Calculated properties

compound; space group; system; theory; remark; result; measured
rhombohedral Zr₃O (zirconium oxide); R32; Coᵢ; LDA; -; "binding energy of one added Co atom -1.04 eV; volume that one added Co atom takes up 11.0 Å³; change of the cell's net moment with one Co atom added 0.00 μB"; -
cubic In₃GaSb₄ (indium gallium antimonide); P-43m; (1 0 0)-oriented surface; RPBE; -; adsorption energy of H by RPBE 0.64 eV; -
orthorhombic NbWS₄ (niobium tungsten sulfide); Pmmn; -; r2SCAN+rVV10; -; "density 5.95 g/cm³; energy above competing phases 16 meV/atom; cohesive energy 5.63 eV/atom; states at Fermi level 0.37 per eV per atom"; -
orthorhombic CdCu₂SiSe₃S(0 1 0); Pmn2₁; -; r²SCAN; -; surface energy 0.19 J/m2; -
cubic intermetallic HfCo₃; Pm-3m; -; r²SCAN; -; formation energy -0.08 eV/atom; -
Nd3WO6(BO3); P63; -; r²SCAN; -; formation energy -3.27 eV/atom; -
trigonal intermetallic ZrTi₂Co₃(11-20); P-3m1; slab: large; r²SCAN; -; adsorption energy of CO by r2SCAN -2.887 eV; -
triclinic ScVMoO₇ (scandium vanadium molybdenum oxide); P-1; (0 1 0)-oriented surface; r2SCAN+U; -; surface energy 0.27 J/m2; -
ScZn2Ge2; P-3m1; -; r²SCAN; -; volume 18.6 Å³/atom; -
Cs16Ag7Nd8MgBr48; Fm-3m; -; HSEsol; -; "density 4.52 g/cm³; energy above competing phases 58 meV/atom"; -
triclinic Al₈CoBe₈Si₇N₂₄; P1; -; PBE0; -; theoretical band gap 3.04 eV; -
hexagonal Zr₃₆F (zirconium fluoride); P-6m2; nonmagnetic calculation; r²SCAN; -; volume 23.1 Å³/atom; -
tetragonal Ga₂TeS₂; I4₁md; -; HSE; -; theoretical band gap 3.07 eV; -
orthorhombic K₂SiAs₂; Ibam; -; HSE; -; theoretical band gap 1.70 eV; -
Ga2SbTe3; Immm; (010) surface; RPBE; relaxed again to a volume 9% larger than its try's; adsorption energy of CO by RPBE -0.01 eV; -
monoclinic intermetallic Cd₂InBi₅; C2/m; -; r2SCAN+rVV10; -; volume 30.7 Å³/atom; -
rhombohedral CaMgFe₂Ti₂P₆O₂₄; R3; -; r2SCAN+U; -; bulk modulus 128 GPa; -
BaTe2O6; Cmcm; -; HSE06 with spin-orbit coupling where it matters, at 300 K; -; density-of-states mass of the electrons in HSE06 1.13 mₑ; -
half-Heusler AlLiSi; -; -; r²SCAN; -; volume 17.2 Å³/atom; volume = 17.38 Å³/atom (diffraction)
AlHS; Pnnm; -; r2SCAN+D4; -; volume 17.1 Å³/atom; -
orthorhombic Ga₂AlN₃ (gallium aluminum nitride); Imm2; -; RPA on RPBE's orbitals, for r2SCAN's lowest face; -; surface energy by the RPA 2.13 J/m²; -
trigonal GaGeS₃; P-31m; -; r2SCAN+rVV10; -; theoretical band gap 1.43 eV; -
Gd2Mo2O7; Fd-3m; -; r²SCAN; the magnetic order is undecided; net magnetic moment 1.64 μB/atom; saturation moment per atom = 1.436 μB (cubic pyrochlore, powder, 2.5 K, magnetisation)
monoclinic Sc₄ZrO (scandium zirconium oxide); C2/c; -; r2SCAN+rVV10; -; volume 19.7 Å³/atom; -
rhombohedral KNa₂GdBr₆ (potassium sodium gadolinium bromide); R3; -; r2SCAN+rVV10; the magnetic order is undecided; net magnetic moment 0.70 μB/atom; -
tetragonal Hg₄BeSe₅ (mercury beryllium selenide); I-4; Kᵢ; a hydrogen-like model (on r2SCAN+rVV10's band mass); a hydrogen-like estimate; "defect's donor level, below the conduction-band bottom 0.00 eV; defect's deepest level, from the nearer band edge 0.00 eV"; -
pyrite-type PtSb₂; -; -; r²SCAN; -; formation energy -0.53 eV/atom; formation enthalpy = -161 kJ/mol (at 298 K, by direct synthesis calorimetry)
orthorhombic InSbS₃; Pnma; -; r2SCAN+rVV10; -; "binding energy of a hydrogen-like donor 18.9 meV; orbital radius of a hydrogen-like donor 14.7 Å; static permittivity that screens a point charge 25.4"; -
cubic Ti₃TaN (titanium tantalum nitride); Pm-3m; -; r2SCAN+rVV10; -; volume 14.3 Å³/atom; -
Hg4MnTe4S; I-4; -; r2SCAN+rVV10; -; formation energy -0.23 eV/atom; -
NaIrGe; P4/nmm; -; r²SCAN; -; "density 8.17 g/cm³; energy above competing phases -81 meV/atom; cohesive energy 4.45 eV/atom; states at Fermi level 0.15 per eV per atom"; -
orthorhombic Te₆O₁₁Cl₂; Cmcm; -; r2SCAN+rVV10; -; formation energy -1.11 eV/atom; -